tetragonal ScFrO2 (space group I-42d, #122)
functional: DFT (r2SCAN)
formation energy from the elements: -2.88 eV atom⁻¹

hexagonal TlLuSSe (space group P-6m2, #187)
functional: DFT (PBEsol)
formation energy from the elements: -1.38 eV atom⁻¹

tetragonal SnCs2Cl4Br2 (space group I4/mmm, #139)
functional: PET-MAD-S 1.6 (machine-learned potential)
formation energy from the elements: -1.73 eV atom⁻¹

Ba2InPO6 (space group Fm-3m)
functional: LAK
formation energy from the elements: -2.47 eV atom⁻¹

monoclinic ScNaAs2O7 (space group C2, #5)
functional: r2SCAN+D3(BJ)
remark: doubtful: it includes the strain energy of another functional's geometry
formation energy from the elements: -2.15 eV atom⁻¹

Au6BSn2 (space group Fm-3m)
functional: DFT (r2SCAN)
formation energy from the elements: 0.18 eV atom⁻¹

monoclinic Ta2GaAlO8 (space group Cm, #8)
functional: DFT (r2SCAN)
formation energy from the elements: -2.93 eV atom⁻¹

2H-copper(I) gallium oxide
functional: DFT (LDA)
formation energy from the elements: -1.58 eV atom⁻¹

hexagonal NiScSi (space group P-62m, #189)
functional: PET-OMat-S (machine-learned potential)
formation energy from the elements: -0.79 eV atom⁻¹

tetragonal InAgAt4 (space group I-4, #82)
functional: DFT (r2SCAN)
formation energy from the elements: -0.67 eV atom⁻¹

tetragonal Fe6Ti3TaSc2 (space group I4mm, #107)
functional: hybrid DFT (HSE06)
formation energy from the elements: 0.11 eV atom⁻¹

tetragonal Al2GaZr (space group I4/mmm, #139)
functional: DFT (PBEsol)
formation energy from the elements: -0.52 eV atom⁻¹

Cd3SeTe2 (space group P63mc)
functional: SOGGA
formation energy from the elements: -0.37 eV atom⁻¹

Ni2CuAl (space group I4/mmm)
functional: mBEEF
formation energy from the elements: -0.45 eV atom⁻¹
observed: Ni2CuAl (alloy, Pm-3m): formation enthalpy -155.6 kJ/mol (high-temperature direct reaction calorimetry)

BaSnS2 (space group Pm)
functional: WC
formation energy from the elements: -1.34 eV atom⁻¹

monoclinic Ga2InPAs2 (space group Cm, #8)
functional: MS2
remark: doubtful: it includes the strain energy of another functional's geometry
formation energy from the elements: -0.31 eV atom⁻¹